Q: What does r2SCAN give for AuPdV in No. 40?
A: The E_f is -0.26 eV atom⁻¹.

Task: estimate the r2SCAN+rVV10 result for SnPa in No. 71.
Answer: net spin moment 0.00 μ_B/atom

Task: estimate the r2SCAN result for ScSbO4 in No. 109.
Answer: bulk modulus B 192 GPa

Task: estimate the r2SCAN+DMFT at 600 K with a fixed double counting result for AgRh7Fe8 in No. 221 (double counting: fixed, bands: r2scan, kelvin: 600).
Answer: magnetic-ion contribution to the states at the poorer edge of the DMFT gap (0 if there is no gap or a wide band sets it) 0.00 % and DMFT average long-lived local moment per Fe atom 2.78 Bohr magnetons

Task: estimate the r2SCAN result for CsAgF3 in I4/mcm.
Answer: E_f -2.09 eV atom⁻¹

Task: estimate the r2SCAN+U result for Co2Mn2VO6(PO4) in C2.
Answer: largest atom-resolved magnetic moment 3.38 Bohr magnetons, magnetization 0.00 T and magnetic energy difference ΔE = E_other − E_FM (lowest-energy other order) -3 meV per magnetic atom

Task: estimate the r2SCAN result for AlMn2NiLi2O8 in No. 12.
Answer: bulk modulus B 152 GPa

Task: estimate the r2SCAN+DMFT at 600 K with J = 0.5 eV and a fixed double counting result for Fe3Mo2Si in No. 194 (j: 0.5, double counting: fixed, bands: r2scan, kelvin: 600).
Answer: magnetic-ion contribution to the states at the poorer edge of the DMFT gap (0 if there is no gap or a wide band sets it) 0.00 %

Q: What does r2SCAN+rVV10 give for GeSe in No. 166?
A: The E_f is -0.24 eV atom⁻¹.
Measurements on GeSe (Pnma) find a formation enthalpy of -50.3 kJ/mol (298.15 K).

Task: estimate the r2SCAN+U result for Mn3F8 in No. 14.
Answer: volume 13.4 Å³ per atom

Q: What does r2SCAN give for WV6Y in No. 11?
A: The ρ_calc is 7.46 g/cm3, the ΔE vs. competing phases is 50 meV per atom, the E_coh is 4.99 eV atom⁻¹ and the Fermi-level density of states is 1.22 per eV per atom.

Q: What does r2SCAN give for NdCoIn2 in Pmma?
A: The volume is 22.6 Å³ per atom.

Task: estimate the r2SCAN result for MoRuAu2O6 in No. 143 (remark: the magnetic order is undecided).
Answer: net spin moment 0.06 μ_B/atom

Q: What does r2SCAN give for Cu3BaPSe5 in No. 1?
A: The volume is 24.1 Å³ per atom.

Q: What does r2SCAN+U+rVV10 give for Fe2TeI3 in No. 8?
A: The ρ_calc is 5.13 g/cm3 and the ΔE vs. competing phases is 139 meV per atom.

Task: estimate the r2SCAN result for the (100) surface of Ti4MnIn2Al in P4/mmm.
Answer: surface energy σ 1.52 J/m²

Task: estimate the r2SCAN+U result for TcWLi2O6 in No. 146.
Answer: ρ_calc 6.44 g/cm3 and ΔE vs. competing phases 34 meV per atom

Task: estimate the B3LYP result for WRh2O6 in No. 136.
Answer: net spin moment 0.00 μ_B/atom

Q: What does r2SCAN+rVV10 give for VCuBiO6 in No. 2?
A: The volume is 13.4 Å³ per atom.

Q: What does r2SCAN+U+rVV10 give for Fe12Si2O21(OH)2 in C2?
A: The largest atom-resolved magnetic moment is 3.95 Bohr magnetons, the magnetization is 0.00 T and the magnetic energy difference ΔE = E_other − E_FM (lowest-energy other order) is -223 meV per magnetic atom.

Task: estimate the r2SCAN result for Ni2La3B2N3 in No. 139.
Answer: shear elastic modulus 72 GPa and modulus of elasticity in tension 187 GPa

Task: estimate the r2SCAN+U result for ThScMnO5 in No. 107 (remark: the magnetic order is undecided).
Answer: net spin moment 0.50 μ_B/atom

Q: What does r2SCAN give for rhombohedral BiBa2SbO6?
A: The volume is 15.7 Å³ per atom.
In the lab, it shows a volume of 15.66 Å³/atom (diffraction).

Task: estimate the r2SCAN+rVV10 result for Cu2AgAsO4 in No. 121.
Answer: E_f -0.77 eV atom⁻¹

Task: estimate the a photovoltaic cell's simulation (drift-diffusion, with HSE06's gap and AMSET on r2SCAN's bands) result for Mg2Cd3Ge5P10 in I-4 (light: 520, lifetime: 1, gap: HSE06, bands: semilocal).
Answer: PCE under a 520 nm laser 57.4 %, open-circuit voltage (V_OC) at a laser wavelength of 520 nm 1.61 V, J_sc/P_in (520 nm laser) 412 mA/W and fill factor (FF) under a 520 nm laser 87 %

Task: estimate the r2SCAN+rVV10 result for PtLaPO in No. 139.
Answer: volume 17.4 Å³ per atom

Q: What does r2SCAN give for Cu5Si3 in No. 63?
A: The volume is 12.7 Å³ per atom.

Task: estimate the HSE06 result for BiAlO3 in Cm.
Answer: calculated E_gap 3.18 eV

Q: What does r2SCAN give for YSiO2N in Pnma?
A: The bulk modulus B is 242 GPa.

Task: estimate the r2SCAN result for Ge in No. 122.
Answer: volume 19.5 Å³ per atom
In the lab, Ge (Fd-3m) shows a volume of 22.64 Å³/atom (298 K, diffraction).

Q: What does r2SCAN give for a (10-10) slab of Os3TaZr3Si2 in No. 189?
A: The surface energy σ is 2.66 J/m².

Task: estimate the r2SCAN result for RhInSrO4 in No. 11.
Answer: E_f -1.90 eV atom⁻¹